First-principles data

AgGaSnO₂ in P3̄m1
functional: r²SCAN+rVV10
volume: 14.2 Å³/atom

Ti₉N in R3̄m
functional: DFT (r2SCAN)
volume: 16.1 Å³/atom

Zr₂MoAl in Fm3̄m
functional: DFT (r2SCAN)
volume: 19.1 Å³/atom

RuIrSn₆ in C2/m
functional: DFT (r2SCAN)
volume: 21.9 Å³/atom

SbSe₂ in C2/m
functional: r²SCAN+rVV10
volume: 28.4 Å³/atom

WCu in P1̄
functional: DFT (r2SCAN)
volume: 13.8 Å³/atom

Ni16O15(OH)2 in P-3m1
functional: r²SCAN+U+rVV10
volume: 8.8 Å³/atom

Nb₃Mn₃ZnSi₂ in Pnma
functional: DFT (r2SCAN)
volume: 14.9 Å³/atom

ordered Hg₀.₅Cd₀.₅Se in Pna2₁
functional: r²SCAN+rVV10
volume: 28.7 Å³/atom

Ag₂Ta₂Se₅ in P1̄
functional: r²SCAN+rVV10
volume: 22.3 Å³/atom

MnGeS3 in P63/mmc
functional: r²SCAN+rVV10
volume: 19.9 Å³/atom

YPSe₃ in P1̄
functional: r²SCAN+rVV10
volume: 25.4 Å³/atom

InBi in Pnnm
functional: DFT (PBEsol)
volume: 35.3 Å³/atom
experiment: InBi (P4/nmm): volume = 29.88 Å³/atom (diffraction)

Ti₄CrC₅ in I4/m
functional: DFT (r2SCAN)
volume: 9.8 Å³/atom

CaCoCrVSe₆ in P2/c
functional: DFT (r2SCAN)
volume: 22.5 Å³/atom

Li₄InO₂ in R3̄m, NSP calculation
functional: DFT (r2SCAN)
volume: 11.1 Å³/atom

Ni6CuGa in P4/mmm
functional: DFT (r2SCAN)
volume: 10.9 Å³/atom

MgMnTa2Se6 in P3
functional: r²SCAN+rVV10
volume: 21.8 Å³/atom

Au₄ZrO₄ in C2/c
functional: DFT (r2SCAN)
volume: 15.9 Å³/atom

ordered In₀.₅Ga₀.₅VO₃ in C2/m
functional: r²SCAN+U
volume: 11.4 Å³/atom

potassium monophosphide in P2₁2₁2₁
functional: r²SCAN+rVV10
volume: 27.2 Å³/atom
experiment: volume = 27.59 Å³/atom (diffraction)

NiTeO₄ in P2₁2₁2
functional: r²SCAN+U
volume: 10.8 Å³/atom

CaFe₄As₁₂ skutterudite
functional: DFT (r2SCAN)
volume: 16.9 Å³/atom

Ca2Bi2(PO4)3Cl in P1
functional: r²SCAN+rVV10
volume: 14.2 Å³/atom

BiAlO₃ in P2₁2₁2₁, NSP calculation
functional: DFT (r2SCAN)
volume: 15.0 Å³/atom

SrCr₃Ga₅ in P4/nmm
functional: DFT (r2SCAN)
volume: 17.7 Å³/atom

Mn2N3 in Cmc21
functional: DFT (r2SCAN)
volume: 13.5 Å³/atom

Ni11Sb in P-3m1
functional: DFT (r2SCAN)
volume: 11.2 Å³/atom

YPt₄In in Cmmm
functional: DFT (r2SCAN)
volume: 18.9 Å³/atom

BeAl₂As₂Te in P3m1
functional: r²SCAN+rVV10
volume: 22.7 Å³/atom

VTeF₂ in I4₁/amd
functional: r²SCAN+U
volume: 21.2 Å³/atom

V₆WO₁₂ in R3̄
functional: DFT (r2SCAN)
volume: 10.1 Å³/atom